Computed values

compound & symmetry & case & functional & remark & result & experiment \\
\hline
V$_{6}$Mo$_{3}$Al$_{2}$Zn & Immm, no. 71 & - & DFT (PBEsol) & - & lowest optical phonon frequency at Γ (imaginary shown as negative) 77.91 cm-1 & - \\
cubic perovskite BaNbO$_{3}$ & - & - & DFT-LDA & - & DOS within ~0.4 eV of E$_{F}$ 0.254 states/eV per atom & - \\
YRh$_{3}$Al$_{2}$ & P6/mmm, no. 191 & - & WC & - & DOS within ~0.2 eV of E$_{F}$ 0.536 states/eV per atom & - \\
Hf$_{2}$AgIn & P4/mmm, no. 123 & - & r²SCAN-L & - & enthalpy of formation -0.03 eV/atom & - \\
bismuth oxytelluride & I4/mmm, no. 139 & biaxial ε$_{∥}$ = +1.6%, (110) plane & hybrid DFT (HSE06) & - & lowest optical phonon frequency at Γ (imaginary shown as negative) -29.60 cm-1 & - \\
W$_{2}$SnP & P4mm, no. 99 & - & PET-OMAD-S (machine-learned potential) & - & c$_{44}$ 112.7 GPa; Poisson's ratio (Hill) 0.235; polycrystalline longitudinal sound velocity 4.845 km s⁻¹; S-wave velocity of the polycrystalline material 2.850 km s⁻¹; Debye temperature from elastic constants 369.8 K & - \\
Y$_{2}$RuNiZn & Imm2, no. 44 & biaxial ε$_{∥}$ = -2%, (001) plane & PBEsol+DMFT & - & largest paramagnetic-state d-shell local moment at long times 0.063 μB; largest instantaneous d-shell magnetic moment 1.439 μB; mass enhancement m*/m 1.113 & - \\
Mg$_{2}$YAg$_{3}$ & P4/mmm, no. 123 & - & DFT (r2SCAN) & - & DOS within ~0.2 eV of E$_{F}$ 0.458 states/eV per atom; polarization-averaged intraband plasma energy 6.301 eV; in-plane Drude plasma frequency 6.544 eV; intraband plasma frequency ω$_{p}$ (E ∥ c) 5.784 eV; bulk resistivity × MFP, directional mean 11.11 10⁻¹⁶ Ω m²; resistivity–mean free path product in the basal plane 10.48 10⁻¹⁶ Ω m² & - \\
ordered In$_{0.125}$Ga$_{0.875}$Se$_{0.75}$S$_{0.25}$ & P3m1, no. 156 & uniaxial strain ∥ [11$\bar{2}$0]: -2% & r²SCAN+D3(BJ) & without LO-TO splitting & top zone-centre optical mode 334 cm-1 & - \\
CuIrGeS$_{4}$ & Imma, no. 74 & - & r²SCAN+D3(BJ) & - & enthalpy of formation -0.61 eV/atom & - \\
MgHg$_{2}$Zn$_{3}$Te$_{6}$ & P3m1, no. 156 & - & DFT (PBEsol) & - & calculated minimum direct energy gap 0.314 eV & - \\
V5Al & Cmmm & at 20 GPa & DFT (PBEsol) & - & DOS within ~0.2 eV of E$_{F}$ 0.955 states/eV per atom & - \\
Au$_{3}$TaS$_{4}$ & P$\bar{4}$3m, no. 215 & - & hybrid DFT (HSE06) & - & calculated minimum direct energy gap 2.158 eV & - \\
Ba2MnZn2As2O2 & I4/mmm & +0.5% biaxial strain in the (001) plane & DFT (PBEsol) & without LO-TO splitting & top zone-centre optical mode 368 cm-1 & - \\
TiGe$_{2}$O$_{6}$ & P$\bar{3}$1m, no. 162 & - & DFT (r2SCAN) & - & ρ$_{calc}$ 5.571 g/cc; mean nearest-neighbour distance 1.898 Å; a 4.803 Å; c 4.313 Å; mean distance d$_{avg}$ of the 6 nearest atoms from the Ti site 1.989 Å & - \\
Lu1 Nb1 S4 & P2/c, #13 & - & hybrid DFT (HSE06) & - & volume per atom 21.1 Å3/atom & - \\
α-oxygen (O) & - & under an applied pressure of 3 GPa & HSE06+D3 & without LO-TO splitting & top zone-centre optical mode 1746 cm-1 & - \\
MgCa3O4 & P-43m & on the lattice of MgCd3O4 & MACE-MPA-0 (machine-learned potential) & without LO-TO splitting & top zone-centre optical mode 469 cm-1 & - \\
CdGaSbSe & R3m, no. 160 & - & PET-OMat-S (machine-learned potential) & - & volume per atom 30.0 Å3/atom & - \\
argutite (germanium dioxide) & - & - & DFT (r2SCAN) & without LO-TO splitting & top zone-centre optical mode 855 cm-1 & highest zone-centre phonon 870 cm⁻¹ (rutile, single crystal, nonpolarized backscattering Raman) \\
BiMoN$_{3}$ & Cmcm, no. 63 & biaxial ε$_{∥}$ = -2%, (001) plane & DFT (r2SCAN) & - & volume per atom 14.2 Å3/atom & - \\
Bi2OSe2 & C2/m & - & MACE-MPA-0+D3(BJ) (machine-learned potential) & without LO-TO splitting & top zone-centre optical mode 477 cm-1 & - \\
MgYAu$_{2}$Zn$_{2}$ & P$\bar{3}$m1, no. 164 & - & AM05 & - & volume per atom 18.4 Å3/atom & - \\
YZrGe & P4/nmm & - & PET-OMat-S (machine-learned potential) & - & Hill shear modulus 37.09 GPa; polycrystalline Young's modulus (Hill) 95.61 GPa; c$_{11}$ 101.8 GPa; c$_{12}$ 62.42 GPa; c$_{13}$ 54.56 GPa; c$_{33}$ 136.2 GPa & - \\
Y$_{3}$N$_{2}$ & R$\bar{3}$m, no. 166 & in the Sc$_{3}$N$_{2}$ lattice & r²SCAN+SOC & - & DOS within ~0.2 eV of E$_{F}$ 0.560 states/eV per atom & - \\
PdNiSn$_{4}$ & R$\bar{3}$m, no. 166 & - & BEEF-vdW & - & volume per atom 22.7 Å3/atom & - \\
SrCa$_{2}$Te$_{3}$ & P$\bar{3}$m1, no. 164 & - & PET-OMat-S+D3(BJ) (machine-learned potential) & - & Hill shear modulus 24.29 GPa; polycrystalline Young's modulus (Hill) 60.57 GPa; c$_{11}$ 70.88 GPa; c$_{12}$ 21.07 GPa; c$_{13}$ 28.39 GPa; c$_{33}$ 61.52 GPa & - \\
BaSrCdAs$_{2}$ & Cmc2$_{1}$, no. 36 & - & r²SCAN+D3(BJ)-ATM & - & volume per atom 30.1 Å3/atom & - \\
MgBe$_{2}$SeS$_{2}$ & Cc, no. 9 & uniaxial strain ∥ [001]: -1.2% & SG4 & - & strain energy per atom 0.752 meV/atom; stress along the uniaxial loading direction (positive for tension) -1.117 GPa & - \\
zirconium germanate & Cmmm, no. 65 & - & DFT (r2SCAN) & - & calculated band gap 1.95 eV & - \\
BaNiZnCl$_{6}$ & P312, no. 149 & - & hybrid DFT (HSE06) & doubtful & hole effective mass (harmonic mean over directions) 4.187 mₑ & - \\
HfCu$_{3}$Se$_{3}$S & R3m, no. 160 & - & r²SCAN+SOC & - & volume per atom 22.6 Å3/atom & - \\